Within r2SCAN meta-GGA, CoAsTe (space group P21/c) is found to have a net magnetic moment μ of 0.00 μB/atom.
As measured, Lu2O3 (Ia-3) has a volume of 14.04 Å³/atom (diffraction). Lu2O3 (space group Ia-3) was studied in r2SCAN meta-GGA, where its volume equals 13.9 Å3/atom.
Within r²SCAN+U, K3Fe2Cl9 (space group Cm) is found to have an E_form of -1.55 eV atom⁻¹.
BaHgF4 (space group I4/mcm) was studied in HSE06 hybrid DFT, where its computed minimum direct band gap equals 4.33 eV.
Within the learned potential PET-MAD, at its own relaxed structure and not DFT's, AuZrTaS6 (space group Cm) is found to have a volume after relaxation with a machine learning potential of 20.06 Å3/atom, a MLFF-predicted E_form after MLFF relaxation of -0.992 eV atom⁻¹ and an energy relative to competing phases from a machine-learning potential at its own optimized geometries of 63 meV per atom.
RhTe6Cl3 (space group R-3c) (gap: HSE06, wavelength: 589, thickness: 500) was studied in r²SCAN+rVV10, where its computed Kane parameter Ep for the transition across the lowest direct bandgap equals 0.63 eV.
Within DFT (PBE), MoCo2B4 (space group Immm) is found to have an E_form of -0.41 eV atom⁻¹.
Within r²SCAN+D3, SiH4 (space group P213) is found to have an E_form of 0.01 eV atom⁻¹.
cesium hexachlorotantalate (space group C2/c) was studied in r²SCAN+rVV10, where its mass per unit volume equals 3.88 g cm⁻³, its decomposition energy (negative if stable) equals -90 meV per atom and its cohesive energy equals 4.05 eV atom⁻¹.
Measurements on Na2SrMnV2O8 (P21/c) find a volume of 13.29 Å³/atom (293 K, diffraction). Na2SrMnV2O8 (space group P21/c) was studied in r2SCAN meta-GGA, where its volume equals 13.0 Å3/atom.
Within r²SCAN+U, CoMnFe2O6 (space group R3) is found to have a net magnetic moment μ of 0.00 μB/atom.
NaVSiO5 (space group C2/c) (compare: mixture) was studied in DFT (PBEsol), where its PBEsol equilibrium volume equals 10.69 Å3/atom and its E_f (PBEsol) equals -2.451 eV atom⁻¹.